First-principles data

Calculations on Ga2NP (No. 156) (+2.4% (10-10) biaxial strain) with r2SCAN (remark: doubtful) yield an electron-phonon resistivity at 300 K of 37.7 μΩ·cm. With PBEsol, we obtain for CsRbGeBr4 (I4mm) (-2% biaxial strain in the (110) plane) a strain energy per atom of 2.855 meV atom⁻¹ and an average in-plane stress (tensile positive) of -0.646 GPa. Calculations on TiIrCoGe (I-4m2) (+2% uniaxial strain along [001], other dimensions held) with SG4 yield a strain energy per atom of 5.622 meV atom⁻¹ and a uniaxial tensile stress (negative in compression) of 7.043 GPa. Calculations on Ag2CdSiS4 (Pmn21) (+0.8% biaxial strain in the (010) plane) with r²SCAN+D4 yield a cell volume per atom of 22.1 Å³/atom. With HSE06, we obtain for Sr2BiTaO6 (No. 225) a computed energy band gap of 3.32 eV. With optB88-vdW, we obtain for Sn5STe4 (C2/m) a heat of formation of -0.36 eV per atom. With HISS, we obtain for Nb3In (Pm-3n) (at 12 GPa) a cell volume per atom of 17.3 Å³/atom. Experimentally, Nb3In (Pm-3n) at ambient pressure has a volume of 18.64 Å³/atom (diffraction). With PET-OMAD-S (machine-learned potential), we obtain for AgPd2Sn (No. 123) (remark: doubtful: the cell and its end members may not have kept one structure) an enthalpy of mixing ΔH_mix from the Pm-3m end members Pd3Sn and Ag3Sn of 11.81 meV atom⁻¹. With HSE06, we obtain for delafossite AgInO2 (No. 166) (+1.6% biaxial strain in (11-20), no Poisson relaxation) a computed energy band gap of 1.52 eV. When unstrained AgInO2 (R-3m) is measured, the band gap is 2.0 eV. With rVV10, we obtain for AuSeH (P-1) (remark: doubtful: it relaxed to a cell whose proportions differ from the given one's by over 8%; without LO-TO splitting) a top zone-centre optical mode of 4148 cm-1. With HSE06, we obtain for MgSc3Ir2 (No. 123) a lowest q = 0 optical phonon frequency ν_opt (minus sign if imaginary) of 70.42 cm-1. Calculations on SrZrAs2O8 (C2/m) with PBEsol yield a lowest q = 0 optical phonon frequency ν_opt (minus sign if imaginary) of -40.98 cm-1, a direction-averaged optical dielectric constant of 3.367 and a polarization-averaged long-wavelength refractive index of 1.835. With PET-MAD-S 1.6 (machine-learned potential), we obtain for Na3AuI2 (No. 139) a bulk modulus of 18 GPa. Calculations on V2Pt3Zn (No. 123) (+1.5% uniaxial strain parallel to [001]) with HSE06 yield a mean density of states in a window of roughly ±0.2 eV centred on EF of 0.401 states/eV per atom, a strain energy per atom of 2.772 meV atom⁻¹ and a uniaxial tensile stress (negative in compression) of 3.797 GPa. Calculations on alpha-Ti (No. 194) (shear strain of +1.8% between the [0001] and [11-20] directions) with LDA yield a computed energy band gap of 0.00 eV. In the lab, unstrained Ti (P63/mmc) shows a band gap of 0 eV (a metal, no gap). Calculations on AgNiP (No. 187) with SevenNet-0 (machine-learned potential) (remark: doubtful: it relaxed to a cell whose proportions differ from the given one's by over 8%) yield a lowest q = 0 optical phonon frequency ν_opt (minus sign if imaginary) of 51.98 cm-1. With PBEsol, we obtain for Ti2LiSb3 (P-4m2) a cell volume per atom of 19.7 Å³/atom. With HSE06, we obtain for Ga3AlPAs3 (R3m) (+1.2% biaxial strain in the (11-20) plane) an a-axis length of 4.010 Å, a unit-cell parameter c of 39.48 Å, a D_calc of 4.499 g/cm3, a mean nearest-neighbour distance of 2.433 Å, a shortest Ga–neighbor distance in the first coordination shell of 2.388 Å and a largest Ga–ligand distance in the first coordination shell of 2.484 Å. With r2SCAN, we obtain for K4AuI2Cl (No. 10) (remark: doubtful) a hole effective mass (harmonic mean over directions) of 2.138 m_0. Calculations on BeCu2SiS4 (I-42m) (+3% biaxial strain in the (100) plane, other dimensions held) with r²SCAN+D4 yield a computed smallest direct gap of 1.793 eV. Calculations on Si2N2O (Cmc21) (-4.5% biaxial strain in the (010) plane) with r2SCAN (remark: without LO-TO splitting) yield a top zone-centre optical mode of 1128 cm-1. Calculations on ordered Zr0.25Ti0.75S2 (No. 166) with TM yield a cell volume per atom of 20.0 Å³/atom. Calculations on BaIr2B2 (No. 70) with MACE-MPA-0 (machine-learned potential) yield a cell volume per atom of 16.5 Å³/atom. Calculations on Sr2ZrTiO6 (Pm) with r2SCAN yield a cell volume per atom of 17.5 Å³/atom.